Calculated properties

Rb2VNbO6 (Fm-3m, no. 225) was studied in rSCAN, where its formation energy from the elements equals -2.39 eV atom⁻¹.

Within DFT (LDA), Zr2HfN3 (Immm, no. 71) (remark: doubtful: it includes the strain energy of another functional's geometry) is found to have a formation energy from the elements of -2.18 eV atom⁻¹.

Within DFT (PBEsol), SrLaInO4 (I4mm) is found to have a formation energy from the elements of -2.62 eV atom⁻¹.

Within DFT (r2SCAN), CaCo2O4 (Cmcm, no. 63) is found to have a formation energy from the elements of -1.80 eV atom⁻¹.

Within DFT (PBEsol), RbSr2AsI2 (P-6m2, no. 187) is found to have a formation energy from the elements of -1.46 eV atom⁻¹.

Within DFT (PBEsol), cubic HfO2 (Fm-3m) (remark: doubtful: it includes the strain energy of another functional's geometry) is found to have a formation energy from the elements of -3.66 eV atom⁻¹. When HfO2 (phase not stated) is measured, the formation enthalpy is -1145 kJ/mol (298 K).

HfTi2VO8 (Pmmm, no. 47) was studied in DFT (PBE) (remark: doubtful: it includes the strain energy of another functional's geometry), where its formation energy from the elements equals -2.93 eV atom⁻¹.

Pb2SnTiO6 (I4mm, no. 107) was studied in AM05, where its formation energy from the elements equals -1.87 eV atom⁻¹.

Within DFT (PBEsol), vanadium dioxide (I4/mmm, no. 139) is found to have a formation energy from the elements of -2.37 eV atom⁻¹. Measurements on VO2 (monoclinic, P21/c) find a formation enthalpy of -713.8 kJ/mol (298 K).

Within PET-OMat-S (machine-learned potential), TiCu (P-6m2, no. 187) is found to have a formation energy from the elements of 0.09 eV atom⁻¹. Experiment gives TiCu (P4/nmm) a formation enthalpy of -22.25 kJ/mol, or -0.1153 eV/atom (calorimetry).

Within TPSS, ilmenite-type magnesium metastannate (remark: doubtful: it includes the strain energy of another functional's geometry) is found to have a formation energy from the elements of -2.23 eV atom⁻¹.

Ba2ZrPbO6 (P4/mmm, no. 123) was studied in DFT (r2SCAN), where its formation energy from the elements equals -2.75 eV atom⁻¹.

Na3VF8 (Cmcm, no. 63) was studied in PBE+U, where its formation energy from the elements equals -2.91 eV atom⁻¹.

Within optB88-vdW, CuIn3 (C2/m, no. 12) (remark: doubtful: it includes the strain energy of another functional's geometry) is found to have a formation energy from the elements of 0.11 eV atom⁻¹.

Au3Ag3Sn2 (P-6m2) was studied in revTPSS (remark: doubtful: it includes the strain energy of another functional's geometry), where its formation energy from the elements equals -0.11 eV atom⁻¹.

Within rev-vdW-DF2, GeBi2Sb2Se7 (P3m1, no. 156) is found to have a formation energy from the elements of -0.32 eV atom⁻¹.

Within DFT (PBE), Zr6BSn2 (P-62m, no. 189) is found to have a formation energy from the elements of -0.49 eV atom⁻¹.

Within rSCAN, KLaIrO4 (I4mm, no. 107) (remark: doubtful: it includes the strain energy of another functional's geometry) is found to have a formation energy from the elements of -2.06 eV atom⁻¹.

GaB3SbAs3 (Ima2) (Cm order with 42% unlike pairs) was studied in DFT (PBE) (remark: doubtful: it includes the strain energy of another functional's geometry), where its formation energy from the elements equals 0.21 eV atom⁻¹.

Within LAK, BiAl3O6 (R3) (remark: doubtful: it includes the strain energy of another functional's geometry) is found to have a formation energy from the elements of -2.66 eV atom⁻¹.

Within DFT (PBE), PbCdSeTe (R3m, no. 160) is found to have a formation energy from the elements of -0.42 eV atom⁻¹.

Within PBE+rVV10L, Li4CaCdSn2 (R-3m) is found to have a formation energy from the elements of -0.40 eV atom⁻¹.

Within DFT (LDA), silver sulfide bromide (R3, no. 146) is found to have a formation energy from the elements of -0.21 eV atom⁻¹.

Co2RuSi6 (Immm, no. 71) was studied in MACE-MPA-0 (machine-learned potential) (remark: doubtful: it relaxed to a cell whose proportions differ from the given one's by over 8%), where its formation energy from the elements equals -0.41 eV atom⁻¹.